| formula | space group | system | functional | remark | result | expt. |
|---|---|---|---|---|---|---|
| Sr–Ba pair (neutral atoms, isolated) | - | lowest electronic state found, relative to the separate atoms | scalar-relativistic ωB97M-V | not checked against measurements | interatomic potential energy U(r) at r = 0.35 Å 8215.4 eV; interatomic potential energy U(r) at r = 0.4 Å 5623.6 eV; interatomic potential energy U(r) at r = 0.45 Å 4022.5 eV; interatomic potential energy U(r) at r = 0.5 Å 2986.6 eV; interatomic potential energy U(r) at r = 0.6 Å 1735.1 eV; interatomic potential energy U(r) at r = 0.7 Å 1024.6 eV | - |
| amorphous-phase InGaZnO4 | - | O atom (neighbours Zn at 1.90 Å (which has 3 O), Zn at 2.00 Å (4 O), Zn at 2.01 Å (4 O), In at 2.18 Å (6 O)), defect-free, quenched sample 8, 1 eV broadening, energy scale calibrated to ZnO's measured peak | LAK with a full core hole on r2SCAN geometries | such values missed their lab check; a learned potential made the glass | onset energy of the oxygen K-edge NEXAFS spectrum at the 0.25 Mb level 532.01 eV; center of gravity of the O K-edge absorption from 528 to 548 eV 538.57 eV; energy of the 1st of 4 peaks in the oxygen K-edge X-ray absorption spectrum 533.4 eV; O K-edge photoabsorption peak location (no. 2 of 4) 536.8 eV; O K-edge absorption peak energy (3rd of 4 peaks) 543.6 eV; location of the 4th of 4 maxima in the O K-edge absorption cross-section 545.7 eV | - |
| β-Si3N4 | P63/m | Se on N's site, on the N site with 3 Si neighbours at a mean 1.74 Å, net spin 1 μB at charge -2 and 0 μB at charge -3 | HISS | it has rearranged away from the named sites; one charge is never the lowest (negative U); such values missed their lab check | photon energy of vertical emission on electron capture at charge -2, if radiative 0.38 eV; optical ionization energy (vertical) for electron detrapping from charge -3 3.09 eV; E_em for hole capture at q = -3 (vertical, if radiative) 3.53 eV; E_abs for hole photoemission to the valence band from q = -2 (vertical) 6.24 eV | - |
| Ru(10-15) with adsorbed RuO(OH) | - | - | optB88-vdW//rev-vdW-DF2 | the same calculation in rev-vdW-DF2 missed its lab check | formation energy (reference species: Ru(s), H2O(g), H2(g)) -1.00 eV | - |
| epsilon-HfH2 | I4/mmm | - | rev-vdW-DF2 | not checked against measurements | formation energy from the elements -0.50 eV/atom | formation enthalpy -142 kJ/mol (H2 reaction calorimetry at 334 K) |
| amorphous 1:3:2 indium-gallium-zinc oxide | - | Zn atom (neighbours O at 1.84, 1.86 and 2.16 Å; nearest metal Ga at 2.82 Å; 2.75 Å from the defect) at an O vacancy (charge +2; the missing O was bonded to 2 In and 2 Zn; nearest metals In at 2.0 Å, In at 2.2 Å, Zn at 2.7 Å, Zn at 3.2 Å and Zn at 3.7 Å) | LAK on r2SCAN geometries | such values missed their lab check; a learned potential made the glass | ⁶⁷Zn NMR quadrupolar coupling parameter C_Q -50.1 MHz; asymmetry η_Q of the quadrupole coupling tensor 0.60 | - |
| interstitial hydrogen in amorphous gallium zinc oxide (Ga:Zn = 1:5) | - | mean over sites | HSE06 (relaxed in HSE06) | a learned potential made the glass; probably too shallow; leaves out levels buried in the valence band, so may be too shallow | ε_occ(H) − E_CBM, q = -1 -2.07 eV | - |
| amorphous SiO2 with 4.1 OH/nm² | - | reaction O-SiCl3* + H2O → O-SiCl2(OH)* + HCl (co-reactant's ligand exchange; following O-H* + SiCl4 → O-SiCl3* + HCl; the grafted Si is bonded to one O of the surface), 1.45 nm² cell | r2SCAN+rVV10 | this method missed its lab check on barriers; a higher saddle may lie on the way; one patch of a glass that a learned potential made | energy barrier measured from the adsorbed state 0.70 eV; apparent activation energy (TS relative to the separated reactants) 0.15 eV; reverse reaction barrier relative to the adsorbed product state 0.65 eV | - |
| amorphous HfO2 with 6.7 OH groups/nm² | - | O atom (in C5H9O2; bonded to C, and to Hf of the surface; one of 2 alike) of reacted tBuCOOH (split into C5H9O2 (on Hf) and H (on O)), coverage 0.84 per nm² | r2SCAN ΔSCF on r2SCAN+rVV10 geometries | its lab check passed, but had no case like this; one small patch, and a learned potential made the glass; other products may be lower | O 1s binding energy (referenced to the vacuum level of the adsorbate-free surface, calibrated to one measured line) 536.22 eV; ΔBE(O 1s) vs. the substrate peak 1.87 eV; initial-state component of the O 1s binding energy shift with respect to the substrate line 0.91 eV; ΔBE_final(O 1s) vs. substrate peak 0.96 eV | - |
| N on O's site in amorphous In-Ga-Zn oxide (In:Ga:Zn = 2:3:1) | - | at an O site originally bonded to Ga at 1.91 Å, Zn at 1.95 Å, Zn at 1.98 Å, In at 2.20 Å | DD-PBE0 | a learned potential made the glass; not checked against measurements, and a related check on crystals missed; one site in one model | V_O filling energy per ½N2 (charge 0 vacant, -1 occupied, ε_F at the CBM, negative if energy is released) -0.65 eV; V_O filling energy per ½N2 (charge +2 vacant, -1 occupied, ε_F at the CBM, negative if energy is released) -2.56 eV | - |
| reaction Ir(EtCp)(cod)* → Ir(cod)* + (EtCp)* on Ir(111) precovered with 1.2 (EtCp) per nm² | - | 1.61 nm² cell, cod: 1,5-cyclooctadiene | RPBE//rev-vdW-DF2 | the barrier may be too high, as the path starts above the reactants' lowest state; the saddle is mainly another motion than the bond's breaking; the reactant is unbound in this method, so this means little | forward activation barrier from the adsorbed reactant 1.54 eV | - |
| Si(100)-(2×1) slab fully Cl-capped at the dimers, one Cl per dimer atom | - | etch step (*Ge)2SiCl2 + HCl(g) → (*Ge)SiCl3 + *GeH (HCl breaking the Si-Ge back bond; once the site has reacted with 1 Cl2; Ge in place of three of the site's Si neighbours), 1.18 nm² cell | r2SCAN+rVV10 | includes the strain of a crowded layer | silicon-chlorine distance in the transition-state geometry, for the bond that forms 3.20 Å; germanium-hydrogen distance in the transition-state geometry, for the bond that forms 1.73 Å; Cl-H separation at the saddle point (bond broken in the reaction) 1.78 Å; Si-Ge separation at the saddle point (bond broken in the reaction) 2.86 Å; lower bound on the imaginary frequency of the transition state 642 cm-1 | - |
| adsorbed COS on a bare α-Al2O3 (0001) surface | - | coverage 0.73 per nm², intact | rev-vdW-DF2//r2SCAN+rVV10 | not checked against measurements | ΔE_ads (negative means binding) -1.37 eV | - |
| amorphous In-Ga-Zn oxide (In:Ga:Zn = 2:1:1) | - | H atom (neighbours Zn at 1.72 Å (which has 3 O), In at 2.14 Å (5 O), In at 2.36 Å (5 O), In at 2.44 Å (5 O); nearest O at 2.62 and 2.69 Å) at an O vacancy holding two H (charge +2; as one H on metal and a hydroxyl; the missing O was bonded to 3 In and 1 Zn; nearest metals Zn at 1.8 Å, In at 2.1 Å, In at 2.4 Å, In at 2.4 Å and Ga at 3.8 Å) | r2SCAN | such values missed their lab check, which had only other elements; a learned potential made the glass | nuclear quadrupole coupling constant C_Q of ²H 0.027 MHz; asymmetry η_Q of the quadrupole coupling tensor 0.26 | - |
| TaSi2 | P6222 | Ag on Ta's site | PBEsol on r2SCAN geometries | not checked against measurements | Ag impurity formation energy, referenced to bulk Ag and bulk Ta 3.69 eV | - |
| fourth transition state in the aqueous cleavage of the Si-O bond of SiF3-OSi(CH3)3 (a cluster model of a silylated oxide or low-k film) by HF with H3O⁺ | - | 3 further explicit waters, etchant at 1 mol/L, its parts already together, associative path; at this point: Si-O breaks | ωB97M-V/SMD//B3LYP-D4 | - | Wiberg bond index (WBI) for the Si-O bond to the departing group 0.04; IAO partial charge of the central Si 2.07 e; IAO charge q(O) of the leaving atom -0.81 e | - |
| gaseous SO2Cl2 | - | name: sulfuryl chloride | CCSD(T)//ωB97X-D3(BJ) | not checked against measurements | IP_vert 12.39 eV; adiabatic ionization energy (AIE) 11.92 eV; vertical electron affinity 0.79 eV; E(neutral) − E(anion) at the anion's equilibrium geometry 4.19 eV | - |
| NbN | No. 187 | ruthenium dopant on a nitrogen site (Ru_N) | PBEsol on r2SCAN geometries | not checked against measurements; may not be converged with the cell's size | heat of solution of ruthenium (references: bulk Ru, N2) 10.10 eV | - |
| the antiphase boundary on (0 0 1) with displacement vector 1/2[1 -1 0] in L12 Al3Li | - | - | PBEsol | not checked against measurements | E_APB 0.085 J m⁻² | - |
| reaction Sc(Me-amd)Cp2* → Sc(CH3NC(CH3)NCH2)Cp2* + H* on Al/Sc-terminated Al3Sc(111) | - | Me-amd: N,N'-dimethylacetamidinate | r2SCAN+rVV10//rev-vdW-DF2 | this method puts whole depositions too far uphill | reaction energy E_rxn, non-interacting separate adsorbates -0.19 eV | - |
| BaPtGe3 | No. 107 | r2SCAN structure | PBEsol | - | average Fermi velocity 7.72 ×10⁵ m/s | - |
| bare Cu(111) | - | HfCl4 adsorbed, 0.88 nm² cell | RPBE//r2SCAN+rVV10 | not checked against measurements | adsorption energy for molecular (undissociated) adsorption, negative if favorable 0.86 eV | - |
| HfZrO4 | Pc | Ga on Hf's site next to interstitial H, polar orthorhombic phase, Hf and Zr in alternate (001) planes, charge 0, C1 symmetry, local vibrational mode: the 2nd highest of 2, a bend or wag of H across its bond to O | PBEsol at r2SCAN's lattice | - | harmonic vibrational wavenumber 1108 cm-1 | - |
| the gas-phase dissociative ionization e⁻ + Ti(iPr)Cl3 → TiCl3 + iPr⁺ + 2 e⁻ | - | - | ωB97M-V//ωB97X-D3(BJ) | not checked against measurements | thermodynamic threshold (T = 0 K) 9.12 eV | - |